Calculated properties

[Stillinger-Weber (force field)] Cd2HgZn3Te6 (P3m1), P3m1 order with 10% unlike pairs: mean atomic volume = 31.0 Å3/atom
[GW (G0W0 from PBE)] Li3LaPSb (#156): calculated direct band gap = 1.384 eV
[revPBE] TiPdSi2 (#11), +1.6% biaxial strain in the (100) plane: electronic density of states near the Fermi level (within about 0.2 eV) = 0.351 states/eV per atom
[PBEsol] Na2WO4 (#227), -4.5% uniaxial strain along [111], other dimensions held: calculated energy gap = 5.09 eV
[HSE06] CuCrO2 (#12): largest single-site spin moment (m_max) = 2.475 Bohr magnetons [lab value: CuCrO2 (R-3m): ordered moment = 2.8 μB (for Cr, give or take 0.2, the largest moment of an elliptical helix, at 5 K, by neutron diffraction, on a single crystal)]
[PBEsol] CrOCl, two-dimensional crystal: electron affinity = 4.88 eV
[PBEsol] Pb2HfTiO6 (#107): calculated energy gap = 2.25 eV
[SevenNet-0 (machine-learned potential)] Ba4CdO5 (#139): C44 = 26.88 GPa
[SevenNet-0 (machine-learned potential)] WAs2 (#180) (remark: without LO-TO splitting): highest Γ-point phonon frequency = 200 cm⁻¹
[revPBE+D3(BJ)] TlBi (#221), at 1 GPa: electronic density of states near the Fermi level (within about 0.2 eV) = 0.543 states/eV per atom, Fermi-surface average of vF = 11.71 10⁵ m/s
[PET-MAD-S 1.6 (machine-learned potential)] NaLi2F3 (#10) (remark: without LO-TO splitting): highest Γ-point phonon frequency = 539 cm⁻¹
[LDA] CoNi7Si3Ge (Pm): calculated energy gap = 0.00 eV
[r2SCAN] NbAs (#109): mean atomic volume = 17.6 Å3/atom [lab value: volume = 17.39 Å³/atom (diffraction)]
[PET-OMat-S (machine-learned potential)] NbSiC2 (#160) (remark: without LO-TO splitting): highest Γ-point phonon frequency = 703 cm⁻¹
[PBEsol] LiInTe2 (#74): bulk modulus K = 40 GPa
[PET-OMAD-S (machine-learned potential)] GaHO2, two-dimensional crystal, on the lattice of AuHO2 (remark: without LO-TO splitting): highest Γ-point phonon frequency = 1374 cm⁻¹
[LDA (VWN)] BiI (Fm-3m) (remark: doubtful: it includes the strain energy of another functional's geometry): ΔE relative to C2/m = 502.9 meV atom⁻¹
[PBEsol] NaCl-type GdS, +3% biaxial strain in the (11-20) plane: ρ = 7.190 g/cc, average nearest-neighbor distance = 2.774 angstrom, smallest first-neighbour distance of gadolinium = 2.774 angstrom, maximum first-shell Gd–neighbour separation r_max = 2.843 angstrom, lattice strain perpendicular to the (11-20) planes = -2.062 % [lab value: unstrained GdS (cubic, Fm-3m): density = 7.26 g/cm³]
[PBEsol] ordered In0.8Ga0.2P (#44), -1.5% uniaxial strain along [001]: maximum first-shell In–neighbour separation r_max = 2.544 angstrom, average transverse strain = 0.533 %
[r2SCAN] In3P2As (#156), -1.5% biaxial strain in the (0001) plane, other dimensions held: average nearest-neighbor distance = 2.549 angstrom, smallest first-neighbour distance of indium = 2.539 angstrom, maximum first-shell In–neighbour separation r_max = 2.620 angstrom
[PET-MAD-S 1.6+D3(BJ) (machine-learned potential)] InSbI6 (#146) (remark: without LO-TO splitting): highest Γ-point phonon frequency = 171 cm⁻¹
[optB88-vdW] CsSbP2O8 (#147): conduction-band effective mass = 1.13 m0
[PET-OMat-S (machine-learned potential)] Hf4CN3 (#166), +3% uniaxial strain along [0001]: E_strained − E_unstrained = 10.82 meV atom⁻¹, σ (uniaxial, tension positive) = 9.774 GPa
[PBE+D3(BJ)] SbB3N4 (#25): electronic density of states near the Fermi level (within about 0.2 eV) = 0.235 states/eV per atom